First-principles data

According to DFT-LDA, ordered Si<sub>0.5</sub>Sn<sub>0.5</sub> (space group P-6m2, no. 187) ((0001) biaxial strain, ε = -0.8%) has a volume of 25.8 Å³/atom.

According to modified Tersoff (force field), hexagonal diamond silicon (space group P6<sub>3</sub>/mmc, no. 194) (+2.4% [11-20] uniaxial strain) has a volume of 20.3 Å³/atom. When unstrained Si (Fd-3m) is measured, the volume is 20.02 Å³/atom (298 K, diffraction).

At the GGA-PBEsol level, antifluorite sodium telluride (+0.8% [110] uniaxial strain) shows a volume of 31.8 Å³/atom. When unstrained Na2Te (Fm-3m) is measured, the volume is 32.42 Å³/atom (diffraction).

At the DFT-LDA level, zinc-blende BP (space group F-43m) (+2% uniaxial strain along [111]) shows a volume of 11.6 Å³/atom. Measurements on unstrained BP (F-43m) find a volume of 11.77 Å³/atom (diffraction).

At the WC level, half-Heusler TiCoSb (space group F-43m) (-1.2% biaxial strain in the (001) plane) shows a volume of 16.4 Å³/atom.

According to PET-OMAD-S (machine-learned potential), elpasolite cesium sodium yttrium fluoride has a volume of 18.3 Å³/atom.

At the GGA-PBEsol level, 3C-SiC (space group F-43m) (-1% uniaxial strain along [110]) shows a volume of 10.3 Å³/atom. In experiments on unstrained SiC (F-43m), the volume is 10.35 Å³/atom (diffraction).

At the GGA-PBEsol level, LaRhSi3 (space group I4mm) shows a volume of 17.6 Å³/atom.

At the GFN1-xTB (tight binding) level, ordered AlP<sub>0.5</sub>As<sub>0.5</sub> (space group P3m1, no. 156) ((0001) biaxial strain, ε = +1.2%) shows a volume of 21.8 Å³/atom.

At the rSCAN level, β-cristobalite silica (space group I-42d, no. 122) shows a volume of 14.9 Å³/atom. In experiments on SiO2 (P3121), the volume is 12.62 Å³/atom (diffraction).

At the MACE-MPA-0 (machine-learned potential) level, RhMoWTa (space group F-43m, no. 216) shows a volume of 15.9 Å³/atom.

According to GGA-PBEsol, cubic BAs (space group F-43m) (at 8 GPa) has a volume of 12.9 Å³/atom. When BAs (F-43m) at ambient pressure is measured, the volume is 13.63 Å³/atom (diffraction).